First-principles data

Cs2NaYbCl6 (space group Fm-3m), Sr substituting for Na, 1 in 4; PBEsol (remark: doubtful); substitution energy: -3.9 eV
(010)-oriented CsInP2Zn surface (space group C2/m), 8.3 Å film; HISS; electron affinity: 2.7 eV
(100)-oriented As2CuYb surface (space group P4/nmm), 9.7 Å film; HSEsol; computed band gap: 0.0 eV
AlAuTa2 (space group Immm), lithium incorporated on the gold sublattice (LiAu), 1 in 9; r2SCAN; density of states within about 0.4 eV of the Fermi level: 0.551 states/eV per atom
YbRh2Si2 (space group I4/mmm); PBEsol; density of states within about 0.4 eV of the Fermi level: 2.374 states/eV per atom
half-Heusler GeNiZr (space group F-43m); PBEsol; hole mass (harmonic mean over directions): 0.597 m_e; shear modulus (Hill average): 86.53 GPa; Young's modulus (Hill average): 218.2 GPa; elastic constant C11: 269.4 GPa; elastic constant C12: 93.47 GPa
B4HfTa (space group P6/mmm), zirconium incorporated on the hafnium sublattice (ZrHf), 1 in 4; AM05 (remark: doubtful); density of states within about 0.4 eV of the Fermi level: 0.238 states/eV per atom
LaNi2SbN (space group Cmcm); LDA (remark: doubtful: it includes the strain energy of another functional's geometry); formation energy: -0.8 eV/atom
4Hb-tantalum diselenide, carbon incorporated on the selenium sublattice (CSe) (site 2 of 2), 1 in 24; r2SCAN+D3(BJ); substitution energy: 2.9 eV
BrLuS (space group Pmmn), arsenic incorporated on the sulfur sublattice (AsS), 1 in 8; rVV10; net spin moment of the cell: 1 μB; largest spin moment on one atom: 0.445 μB
GaNO2Zn2 (space group Cmc2_1), lead incorporated on the gallium sublattice (PbGa), 1 in 6; r2SCAN+rVV10; largest spin moment on one atom: 0.190 μB
(11-20)-oriented AlCoRhRu surface (space group P3m1), 6.8 Å film; LDA; net magnetic moment: 0.6 μB/atom
As2MnNiSr (space group I-4m2), iron incorporated on the manganese sublattice (FeMn), 1 in 5; r2SCAN; substitution energy: 0.6 eV
Pt8Rh (space group I4/mmm); vdW-DF-C09 (remark: doubtful: it includes the strain energy of another functional's geometry); formation energy: 0.0 eV/atom
HfMgZn2 (space group Fm-3m), indium incorporated on the zinc sublattice (InZn), 1 in 16; PBEsol; substitution energy: 0.5 eV
BiCsSTe (space group R3m), neutral sulfur vacancy (VS), 28-atom cell; r2SCAN0; computed gap between filled and empty levels: 1.805 eV
Al4As7Ga4Sb (space group Cm), neutral aluminum vacancy (VAl) (site 1 of 4), 32-atom cell, from the pure elements; LDA (remark: doubtful: it includes the strain energy of another functional's geometry); formation energy: 3.8 eV
SrRhGe3 (space group I4mm), neutral Ge-on-Rh antisite, 25-atom cell, from the pure elements; optB86b-vdW (remark: doubtful: it includes the strain energy of another functional's geometry); formation energy: 1.7 eV
Ga3NAsSb (space group Cm), (010) surface, 7.6 Å film; r2SCAN+SOC; ionization energy: 5.1 eV
antifluorite Na2Se (space group Fm-3m), neutral Na vacancy, 24-atom cell; WC; net spin moment of the cell: 0.979 μB; largest spin moment on one atom: 0.143 μB
CoSn2 (space group I4/mcm), Ti substituting for Co, 1 in 8; PBEsol; substitution energy: -0.3 eV
(10-10)-oriented AlAuHfNi surface (space group P-3m1), 3.7 Å film; r2SCAN; density of states within about 0.2 eV of the Fermi level: 0.738 states/eV per atom
ruthenium diselenide (space group C2/m), two-dimensional structure, 2 layers; PBEsol+DMFT; largest lasting moment of a d shell in the paramagnet: 0.028 μB; largest instantaneous moment of a d shell: 1.488 μB
Zr3Ti4As4 (space group Immm), neutral Ti-on-As antisite (9-fold site), 33-atom cell, from the pure elements; PBEsol; formation energy: 3.4 eV
(101)-oriented Ca3Mg4 surface (space group I4/mmm), 11.1 Å film; r2SCAN; surface energy: 0.7 J/m2
K4AuCuAs2 (space group C2/m), neutral Cu vacancy, 32-atom cell, from the pure elements; rev-vdW-DF2 (remark: doubtful: it includes the strain energy of another functional's geometry); formation energy: 0.8 eV
AcAt3, slab model of the (0001) surface, about 12 Å thick, with I for the outermost At; HSE06; electron affinity: 2.9 eV
Ge2O7SrZr (space group C2), nitrogen incorporated on the oxygen sublattice (NO) (site 3 of 4), 1 in 21; r2SCAN+D3(BJ)-ATM; net spin moment of the cell: 1 μB; largest spin moment on one atom: 0.659 μB
CoGa5 (space group I4/mcm), cadmium incorporated on the gallium sublattice (CdGa) (2-fold site), 1 in 20; BEEF-vdW; density of states within about 0.4 eV of the Fermi level: 0.491 states/eV per atom
AgAuCaGeS2Se2 (space group C2); PBEsol+D3(BJ) (remark: doubtful: it includes the strain energy of another functional's geometry); energy of mixing from CaAu2GeS2Se2 and CaAg2GeS2Se2 in the C2 structure: 7.486 meV/atom
black phosphorus; r2SCAN+D3(BJ); lattice constant a: 3.288 Å; lattice constant b: 10.60 Å; lattice constant c: 4.440 Å; vs lab value: a = 3.313, b = 10.473, c = 4.374 Å (orthorhombic black phosphorus (A17), neutron powder diffraction, on the paper's own axes)
Lu2MoO6 (space group I-42m); PET-MAD-S 1.6 (machine-learned potential); volume: 13 Å³/atom